We ran hybrid DFT (HSE06) on Cu2CaSiSe4 (No. 121) and found that its calculated Eg (direct) is 2.455 eV.
We ran hybrid DFT (HSE06) on Ca5B3O9F (No. 8) (external pressure of 4 GPa) and found that its calculated Eg (direct) is 6.280 eV.
We ran hybrid DFT (HSE06) on ZnCdMgS3 (No. 160) and found that its calculated Eg (direct) is 2.864 eV.
We ran DFT (LDA) on ordered Mg0.25Zn0.75S (No. 156) and found that its calculated Eg (direct) is 2.284 eV. As measured, Mg0.25Zn0.75S (alloy, P63mc) has a band gap of 3.95 eV (film, 300 K, optical transmission).
We ran hybrid DFT (HSE06) on AgSiP (No. 160) and found that its calculated Eg (direct) is 1.746 eV.
We ran PBEsol+D3(BJ) on BiSrPO6 (No. 149) and found that its calculated Eg (direct) is 1.844 eV.
When c-Zr3N4 (No. 220) is calculated with hybrid DFT (HSE06), the calculated Eg (direct) is 1.582 eV. Experimentally, it has a band gap of 1.6 eV (cubic Th3P4 type, direct; spectroscopy combined with theory, soft X-ray spectroscopy).
We ran MN12-SX on fergusonite NbLaO4 (No. 15) and found that its calculated Eg (direct) is 5.606 eV. Measurements on it find a band gap of 4.35 eV (monoclinic fergusonite, powder, UV-vis diffuse reflectance).
We ran DFT-PBEsol on Lu2C3N6 (No. 155) (+0.75% biaxial strain parallel to (10-10)) and found that its calculated Eg (direct) is 3.610 eV.
We ran MS-PBEl on CaHgBr2 (R-3m) (remark: doubtful: it relaxed to a cell whose proportions differ from the given one's by over 8%) and found that its calculated Eg (direct) is 4.121 eV.
We ran WC on TiSi2-type Al2Ru (-1% biaxial strain parallel to (001)) (remark: doubtful: the gap is so narrow that the bands may be crossed or inverted) and found that its calculated Eg (direct) is 1.232 eV.
When SnHfS4 (No. 164) is calculated with HSE06+D3(BJ), the calculated Eg (direct) is 2.568 eV.
We ran HISS on BaBO3 (No. 1) (external pressure of 1.5 GPa) and found that its calculated Eg (direct) is 6.604 eV.
We ran hybrid DFT (HSE06) on GaBP2 (No. 115) (external pressure of 2 GPa) and found that its calculated Eg (direct) is 1.415 eV.
We ran hybrid DFT (HSE06) on PdNaCsH2 (No. 107) and found that its calculated Eg (direct) is 1.619 eV.
When SrBa2O3 (No. 164) is calculated with rSCAN, the calculated Eg (direct) is 2.783 eV.
We ran PBEsol+D3 on Zn2BeSe3 (No. 156) (constrained to the BeZn2S3 lattice) and found that its calculated Eg (direct) is 2.512 eV.
We ran DFT (LDA) on SnZnPAs (No. 160) (remark: doubtful: the gap is so narrow that the bands may be crossed or inverted) and found that its calculated Eg (direct) is 0.065 eV.
When MgBeGeTe4 (No. 82) is calculated with r²SCAN0, the calculated Eg (direct) is 2.803 eV.
We ran TPSSh on H4NF (No. 186) (external pressure of 12 GPa) and found that its calculated Eg (direct) is 7.888 eV.
When baddeleyite-type NbNO (No. 14) (+1% biaxial strain parallel to (010)) is calculated with DSH, the calculated Eg (direct) is 3.205 eV. When NbNO (P21/c) is measured, the band gap is 2.1 eV (film).
When HgBeZn2S2Se2 (P2) (+1.5% shear strain between [001] and [010]) is calculated with DD-RSH-CAM, the calculated Eg (direct) is 2.485 eV.
We ran TASK on AlInO3 (No. 160) (external pressure of 6 GPa) and found that its calculated Eg (direct) is 4.377 eV.
We ran DD-r²SCANH on TiBaN2 (No. 122) and found that its calculated Eg (direct) is 3.064 eV.